DFT results

compound & symmetry & expt. & method & remark & ΔE_f [eV/atom] \\
\hline
TiVI6 & P-31m & - & LDA & doubtful: it includes the strain energy of another functional's geometry & -1.0 \\
cubic Bi3 La4 & I-43d & - & PBEsol & - & -1.0 \\
cubic Au1 Pt1 & Fd-3m & - & RPBE & - & 0.0 \\
MoN & P63/mmc & MoN (phase not stated): formation enthalpy -0.363 eV/atom & AM05 & doubtful: it includes the strain energy of another functional's geometry & -0.7 \\
monoclinic Se4 Sn1 Zr1 & P2/m & - & LDA & doubtful: it includes the strain energy of another functional's geometry & -0.8 \\
GeBi2Sb2Te7 & P-3m1 & - & LDA & doubtful: it includes the strain energy of another functional's geometry & -0.1 \\
rhombohedral ordered In0.2Ga0.4Al0.4Sb & R3m & - & PBEsol & - & -0.1 \\
monoclinic Ag1 F6 Na5 & P2/m & - & PBE+D3 & doubtful: it includes the strain energy of another functional's geometry & -2.5 \\
orthorhombic Ge1 O4 Zr1 & Cmmm & - & SevenNet-l3i5 (machine-learned potential) & - & -2.4 \\
Na7Mn2Sb5 & P21/m & - & PBE & - & -0.3 \\
rhombohedral In2 S3 & R-3m & In2 S3 (I41/amd): formation enthalpy -355.6 kJ/mol (298 K) & PBE+rVV10L & doubtful: it includes the strain energy of another functional's geometry & -0.6 \\
ZrN & P-6m2 & ZrN (Fm-3m): formation enthalpy -372 kJ/mol (298 K) & PBE & doubtful: it includes the strain energy of another functional's geometry & -1.4 \\